crystal, space group, system, functional, remark, result, experimental value
KMgTlSiTe4, "I222, no. 23", "phosphorus at the tellurium position, on 1 of 16 sublattice sites", r2SCAN meta-GGA, -, net spin moment of the cell 1 μB; largest spin moment on one atom 0.366 μB, -
In3AsSSe2, "Pmn2_1, no. 31", "(100) slab, film thickness 4.1 Å", DFT (PBEsol), -, calculated smallest direct gap 1.934 eV, -
Ag3CuAl2, -, "(110)-oriented film, thickness ≈ 9 Å, indices referred to the ordered cell, Au substituted for the outermost Ag", DFT (PBEsol), doubtful, density of states within about 0.2 eV of the Fermi level 0.296 states/eV per atom, -
Ca2Pd6Sb3, "P-62m, no. 189", "(10-10) slab, film thickness 13.2 Å", PET-OMat-S (machine-learned potential), -, surface energy 0.48 J/m², -
MnTe2, "Cmcm, no. 63", "niobium at the manganese position, on 1 of 8 sublattice sites", HSE06 hybrid DFT, -, density of states within about 0.4 eV of the Fermi level 0.238 states/eV per atom; spin polarisation near the Fermi level 24.25 %; net spin moment of the cell 3.634 μB; largest spin moment on one atom 4.112 μB, -
Co2AuS4, "I4_1/amd, no. 141", "neutral vacant cobalt site, supercell of 28 atoms", r2SCAN meta-GGA, -, mean outward shift of the defect site's first shell of neighbours 0.081 Å; largest shift of a host atom 0.147 Å, -
K4CdBi2, "R-3m, no. 166", "(11-20) slab, film thickness 6.1 Å", DFT-LDA, doubtful: it includes the strain energy of another functional's geometry, surface energy 0.22 J/m², -
BiNbO4, "Cmc2_1, no. 36", "(110) slab, film thickness 7.6 Å", HSE06 hybrid DFT, doubtful, calculated smallest direct gap 3.994 eV, "bulk BiNbO4 (P-1): band gap 3.36 eV (powder, diffuse reflectance)"
Ti2RuB2, "P4/mbm, no. 127", -, r2SCAN+SOC, -, density of states within about 0.4 eV of the Fermi level 0.232 states/eV per atom, -
ordered Sc0.625Al0.375N, "P2/m, no. 10", "mercury at the aluminum position (site 1 of 2), on 1 of 6 sublattice sites", r2SCAN meta-GGA, "doubtful: the moment doesn't fit the electron count, so bands are partly filled on this k-mesh", calculated gap between filled and empty levels 0.000 eV, -
HfZr12Al3, P4/mmm, "neutral Zr vacancy (site 2 of 5), 32-atom cell", rMS-RPBEl, -, density of states within about 0.4 eV of the Fermi level 1.065 states/eV per atom, -
YNi4As2, "P4_2/mnm, no. 136", "(001) slab, film thickness 5.6 Å", SOGGA, doubtful: it includes the strain energy of another functional's geometry, surface energy 1.91 J/m², -